First-principles data

orthorhombic ordered ZrI2.5Cl0.5 [Amm2, no. 38] | LDA | formation energy: -1.47 eV per atom
tetragonal Ca2Ir3As4 [P4mm, no. 99], on the lattice of Ca2Co3As4 | BLYP | calculated band gap: 0.00 eV
chalcopyrite CuTlTe2 | PET-MAD-S 1.6 (machine-learned potential) | elastic constant C44: 27.07 GPa | Poisson's ratio (Hill average): 0.320 | longitudinal speed of sound in a polycrystal: 3.182 km/s | transverse speed of sound in a polycrystal: 1.636 km/s | elastic Debye temperature: 172.9 K
monoclinic CoPtAl2 [P2_1, no. 4] | PBEsol | lattice constant a: 4.715 Å | lattice constant b: 4.748 Å | lattice constant c: 4.725 Å | density: 9.671 g/cm³ | mean distance to the nearest neighbour: 2.430 Å | β of the conventional cell: 90.52 °
Ti4MoPt3 [P4/mmm] | PBEsol | formation energy: -0.72 eV per atom
Fe4CoSn4 [I4/m] | MACE-MPA-0 (machine-learned potential) | lowest optical phonon at the zone centre (negative if imaginary): 62.33 cm⁻¹
triclinic C46H54Si2 [P-1, no. 2], at 2 GPa | vdW-DF-cx | hole mass (harmonic mean over directions): 2.113 m_e
cubic RaSrCaFeS6 [F-43m, no. 216], spins alternating (001) planes | HSE03 | calculated band gap: 0.00 eV
Ru2NiCuAl2 [P4mm], at 5 GPa | PBEsol | volume: 12.2 Å³ per atom
orthorhombic ZnSnAsP [I2_12_12_1, no. 24], +3.6% uniaxial strain along [100], other dimensions held | r²SCAN | electron effective mass: 0.04 electron masses
trigonal PdTl2F6 [P-3m1, no. 164] | r²SCAN | bulk modulus: 35 GPa
rhombohedral Hf2MnCo3 [R-3m, no. 166] | PBEsol+SOC | density of states within about 0.2 eV of the Fermi level: 1.144 states/eV per atom | largest spin moment on one atom: 1.853 μB | largest orbital moment on one atom, in size: 0.018 μB
CO2 [Pa-3], at 2 GPa | v2-sregTM (remark: doubtful) | hole mass (harmonic mean over directions): 4.035 m_e
Pb2Zn3S2Se3 [Imm2] | PBEsol | formation energy: -0.50 eV per atom
Cu2BiMnSe4 [I-42m] | r²SCAN | formation energy: -0.40 eV per atom
L12 TiCo3 [Pm-3m], +1.5% uniaxial strain along [111], other dimensions held | PBEsol+DMFT | largest lasting moment of a d shell in the paramagnet: 0.339 μB | largest instantaneous moment of a d shell: 1.615 μB | mass enhancement of the quasiparticles: 1.642
C2H5AsO2 [P1], at 4 GPa | HSE06+D3(BJ) | calculated band gap: 5.26 eV
tetragonal ordered CaIn0.8Al0.2 [P4/mmm, no. 123] | r²SCAN | volume: 27.8 Å³ per atom
orthorhombic ordered Cd0.5Zn0.5Se0.25Te0.75 [Pmm2, no. 25] | WC (remark: doubtful: it includes the strain energy of another functional's geometry) | energy relative to the Fmm2 order: 2.425 meV/atom
Gd2Mn2O7 [C2/m], -2.4% uniaxial strain along [100] | PET-OMat-S (machine-learned potential) | energy relative to the unstrained cell: 2.382 meV/atom | uniaxial stress, positive in tension: -2.039 GPa
C8H10N2O3 [Cc] | LDA | volume: 8.4 Å³ per atom; vs measured: volume = 10.17 Å³/atom (223 K, diffraction)
orthorhombic MoRh5 [Cmmm, no. 65] | HSE06 | density of states within about 0.2 eV of the Fermi level: 0.497 states/eV per atom
triclinic C6H2B2Cl2O4 [P-1, no. 2], at 4 GPa | LDA | electron effective mass: 1.28 electron masses
FeBi2F8 [C2/m] | PBEsol | volume: 14.4 Å³ per atom